Calculated properties

With GGA-PBEsol, we obtain for Ti2WV2C5 (R-3m, No. 166) a crystal density of 7.730 g/cm3, a ⟨dNN⟩ of 2.109 Å, a lattice parameter a of 2.994 Å, a c of 36.65 Å and an average of the 6 shortest interatomic distances from the Ti site of 2.131 Å. Calculations on AlB3Sb4 (P-6m2, No. 187) with PBE+D3(BJ) yield a crystal density of 5.136 g/cm3, a ⟨dNN⟩ of 2.362 Å, a lattice parameter a of 4.010 Å, a c of 12.69 Å and an average of the 3 shortest interatomic distances from the Sb site of 2.362 Å. Calculations on Ga2Ag2SeTe3 (Fmm2, No. 42) with GGA-PBEsol yield a crystal density of 7.058 g/cm3, a ⟨dNN⟩ of 2.656 Å, a lattice parameter a of 6.431 Å, a b-axis lattice constant of 11.46 Å, a c of 10.43 Å and an average of the 10 shortest interatomic distances from the Ag site of 3.250 Å. With PBE+D3(BJ), we obtain for PtSSe (P3m1) (P3m1 order with 38% unlike pairs) a crystal density of 8.585 g/cm3, a ⟨dNN⟩ of 2.444 Å, a lattice parameter a of 3.643 Å and a c of 20.61 Å. Calculations on nickel monosilicide (Fm-3m, No. 225) with GGA-PBEsol yield a crystal density of 5.606 g/cm3, a ⟨dNN⟩ of 2.342 Å, a lattice parameter a of 4.685 Å and a minimum pair distance r_min around Ni sites of 2.342 Å. Experimentally, NiSi (Pnma) has a density of 5.93 g/cm³. Calculations on InSc4LaN6 (C2/m, No. 12) with r²SCAN yield a crystal density of 5.548 g/cm3, a ⟨dNN⟩ of 2.213 Å, a lattice parameter a of 5.682 Å, a b-axis lattice constant of 10.16 Å, a c of 5.664 Å and a β angle of the conventional unit cell of 108.6 degrees. With GGA-PBEsol, we obtain for BiLiCs2Br6 (P4/mmm, No. 123) a crystal density of 4.454 g/cm3, a ⟨dNN⟩ of 2.957 Å, a lattice parameter a of 5.607 Å, a c of 11.40 Å and an average of the 6 shortest interatomic distances from the Bi site of 2.800 Å. Calculations on brownmillerite In2Sr2O5 (Ima2, No. 46) with r²SCAN yield a crystal density of 5.702 g/cm3, a ⟨dNN⟩ of 2.169 Å, a lattice parameter a of 15.89 Å, a b-axis lattice constant of 6.079 Å, a c of 5.846 Å and an average of the 7 shortest interatomic distances from the Sr site of 2.653 Å. In the lab, it shows a = 15.84, b = 6.049, c = 5.81 Å (diffraction, on the paper's own axes). With GGA-PBE, we obtain for Na2PtC2 (P-3m1) a crystal density of 4.683 g/cm3, a ⟨dNN⟩ of 1.982 Å, a lattice parameter a of 4.567 Å, a c of 5.205 Å and an average of the 3 shortest interatomic distances from the Na site of 2.696 Å. When it is measured, a = 4.503, c = 5.205 Å (powder). With GGA-PBEsol, we obtain for V3NbSe8 (C2/m, No. 12) a crystal density of 6.344 g/cm3, a ⟨dNN⟩ of 2.470 Å, a lattice parameter a of 10.95 Å, a b-axis lattice constant of 6.674 Å, a c of 6.287 Å and a β angle of the conventional unit cell of 90.20 degrees. Calculations on A-type yttria (P-3m1, No. 164) with GGA-PBE yield a crystal density of 5.451 g/cm3, a ⟨dNN⟩ of 2.280 Å, a lattice parameter a of 3.670 Å, a c of 5.898 Å and an average of the 7 shortest interatomic distances from the Y site of 2.385 Å. In experiments on Y2O3 (Ia-3), the density is 5.01 g/cm³ (298 K). With GGA-PBE, we obtain for MnK6Cl8 (Fm-3m, No. 225) a crystal density of 1.952 g/cm3, a ⟨dNN⟩ of 2.879 Å, a lattice parameter a of 12.49 Å and an average of the 6 shortest interatomic distances from the K site of 3.153 Å.